1. Nb5RuGe2 [P-4m2]: PBEsol elastic constant C33 413.8 GPa, elastic constant C44 90.45 GPa, Poisson's ratio (Hill average) 0.283, longitudinal speed of sound in a polycrystal 6.120 km/s, transverse speed of sound in a polycrystal 3.368 km/s, elastic Debye temperature 443.7 K
2. C8H20AuF6N4P [C2/m], at 1 GPa: rVV10 theoretical smallest direct gap 3.425 eV
3. In2BiAs [P-4m2]: r2SCAN formation energy -0.2 eV/atom
4. ReB3 [R-3m], +3% biaxial strain in the (0001) plane, other dimensions held: SCAN density of states within about 0.2 eV of the Fermi level 0.346 states/eV per atom
5. InNiPd3Sb [P3m1]: HSE06 density of states within about 0.2 eV of the Fermi level 0.346 states/eV per atom
6. CdPb2Se4Sn [Cmmm]: PET-MAD-S 1.6 (machine-learned potential) formation energy -0.6 eV/atom
7. VTe2 (vanadium ditelluride) [P63mc]: rev-vdW-DF2 density of states within about 0.2 eV of the Fermi level 0.662 states/eV per atom, spin polarisation near the Fermi level -0.62 %, largest spin moment on one atom 0.799 μB, magnetocrystalline anisotropy (positive for an easy axis) -0.183 meV/atom, magnetocrystalline anisotropy per volume (positive for an easy axis) -1.166 MJ/m³, orbital moment of the most magnetic element -0.014 μB
8. Mn3O6W [R-3], -1.5% uniaxial strain along [11-20], other dimensions held: Hartree-Fock (remark: not the ground state) net magnetic moment 1.5 μB/atom
9. Bi3InS6 [R3m]: rev-vdW-DF2 theoretical band gap 0.7 eV
10. Mg6SSeTe4 [P3m1], +1.12% shear strain between [0001] and [11-20]: PBEsol hole mass (harmonic mean over directions) 0.551 m_e, energy relative to the unstrained cell 0.124 meV/atom, shear stress 0.118 GPa
11. In3Ti4V [I4/mmm], +3% uniaxial strain along [100], other dimensions held: HSE06 theoretical band gap 0.0 eV
12. Ag3Ba2NiSi2 [P3m1], on the lattice of Ba2NiCu3Si2: PBEsol bulk modulus 101 GPa
13. Ga3Nb4 [P6/mmm]: r2SCAN density of states within about 0.2 eV of the Fermi level 0.757 states/eV per atom, shear modulus (Hill average) 77.84 GPa, Young's modulus (Hill average) 202.8 GPa, elastic constant C11 256.4 GPa, elastic constant C12 142.7 GPa, elastic constant C13 100.0 GPa
14. Au2CoPdSn4 [C2/m]: SevenNet-l3i5 (machine-learned potential) formation energy -0.2 eV/atom
15. SSeZn2 [Cm], Cm order with 44% unlike pairs: LDA volume 20 Å³/atom
16. Os2B3 [P63/mmc]: HSE06 volume 9 Å³/atom
17. In2Si2O7 [Fd-3m], -1% biaxial strain in the (001) plane: r2SCAN mean electron effective mass 0.31 m_e
18. nine-layer rhombohedral barium ruthenate, +1% biaxial strain in the (0001) plane: r2SCAN volume 14 Å³/atom; vs experiment: unstrained BaRuO3 (R-3m): volume = 13.78 Å³/atom (diffraction)
19. Cd4HgMgSe4Te2 [Pmm2], at 3 GPa: PBEsol volume 28 Å³/atom
20. ZnTe (zinc telluride) [P63mc], started as P63mc (form 2): PBEsol energy relative to the P63mc (form 1) structure 0.190 meV/atom
21. NaScSn2O6 [P4/mmm]: r2SCAN volume 13 Å³/atom
22. Ag2Ca2Ni7Zn [Pm]: HSE06 density of states within about 0.4 eV of the Fermi level 0.560 states/eV per atom
23. Zr3Ti3CN2 [P31m]: PET-OMat-S (machine-learned potential) formation energy -1.0 eV/atom
24. C6H4S4 [P21/c], at 3 GPa: r²SCAN+D3(BJ) (remark: doubtful) mean electron effective mass 1.07 m_e